Simulation summary

According to r²SCAN, SrAuGe$_3$ in I4mm, no. 107 (remark: without LO-TO splitting) has a top optical phonon of 211 cm-1.
At the r²SCAN level, CsF$_2$ in I4/mmm, no. 139 (remark: doubtful: the differences between the cells may be largely numerical noise or rounding; without LO-TO splitting) shows a top optical phonon of 320 cm-1.
Experimentally, unstrained MoP (P-6m2) has a highest zone-centre phonon of 409 cm⁻¹ (single crystal, Raman at room temperature). According to r²SCAN, hexagonal MoP ((11$\bar{2}$0) biaxial strain, ε$_∥$ = +2%, ε$_⊥$ = 0) (remark: without LO-TO splitting) has a top optical phonon of 386 cm-1.
According to r²SCAN, Nb$_3$VMo$_4$ in P4/mmm, no. 123 (remark: without LO-TO splitting) has a top optical phonon of 305 cm-1.
At the r²SCAN level, layered LiMoO2 in R-3m (at 6 GPa) (remark: without LO-TO splitting) shows a top optical phonon of 681 cm-1.
At the r²SCAN level, Hf$_3$CP$_2$ in Immm, no. 71 (remark: without LO-TO splitting) shows a top optical phonon of 511 cm-1.
When PbO2 (P42/mnm) at ambient pressure is measured, the highest zone-centre phonon is 653 cm⁻¹ (Raman). According to LDA, PbO$_2$ in Pnnm, no. 58 (at 4.5 GPa) (remark: without LO-TO splitting) has a top optical phonon of 679 cm-1.
At the GGA-PBEsol level, Ag$_3$TaSSe$_3$ in R3m, no. 160 (remark: without LO-TO splitting) shows a top optical phonon of 378 cm-1.
At the PET-OMat-S (machine-learned potential) level, GaSiO$_3$ in P$\bar{3}$1m, no. 162 (remark: without LO-TO splitting) shows a top optical phonon of 789 cm-1.
According to HSE, Sn$_2$ClF$_5$ in I4mm, no. 107 (in the unit cell of Pb$_2$ClF$_5$) (remark: without LO-TO splitting) has a top optical phonon of 539 cm-1.
According to CHGNet 0.3.0 (machine-learned potential), CaAlGa$_3$O$_7$ in P1, no. 1 (remark: without LO-TO splitting) has a top optical phonon of 794 cm-1.
At the GFN1-xTB (tight binding) level, hexagonal close-packed Ir ((11$\bar{2}$0) biaxial strain, ε$_∥$ = +3.6%, ε$_⊥$ = 0) (remark: without LO-TO splitting) shows a top optical phonon of 71 cm-1.
According to GGA-PBEsol, Zn2ZrTiO6 in R3 (remark: without LO-TO splitting) has a top optical phonon of 743 cm-1.
According to r²SCAN, Mg$_3$CdZn$_4$S$_8$ in P3m1, no. 156 (remark: without LO-TO splitting) has a top optical phonon of 421 cm-1.
At the rVV10 level, MgAg$_2$SnS$_4$ in P$\bar{4}$2m, no. 111 (remark: without LO-TO splitting) shows a top optical phonon of 334 cm-1.
At the r²SCAN level, Al$_3$BN$_2$P$_2$ in P$\bar{4}$m2, no. 115 ((001) biaxial strain, ε$_∥$ = +2.4%, ε$_⊥$ = 0) (remark: without LO-TO splitting) shows a top optical phonon of 694 cm-1.